First-principles data

## Hf3Ti2NbN6 (No. 12)
r²SCAN results
heat of formation: -1.77 eV per atom

## Ti2PoO6 (No. 60), gap: HSE06, wavelength: 589, thickness: 500
r²SCAN results
theoretical Kane energy at the minimum direct band gap: 0.03 eV

## strontium peroxide (No. 139)
HSE06 results
highest Γ-point phonon frequency without LO–TO splitting (HSE06): 976 1/cm
HSE06 integrated intensity of the strongest infrared band: 588 km/mol per formula unit
volume-normalised total infrared band strength at the HSE06 level: 20.15 km/mol per Å³
fraction of the total IR intensity in the strongest line (HSE06): 70 %
wavenumber of the most intense infrared band calculated with HSE06: 197 1/cm
lab value: highest zone-centre phonon = 865 cm⁻¹ (powder, Raman)

## Sc4TiTaMo4C10 (No. 166)
anisotropic Eliashberg theory in r2SCAN results
T_c (anisotropic Eliashberg, r2SCAN): 32.4 K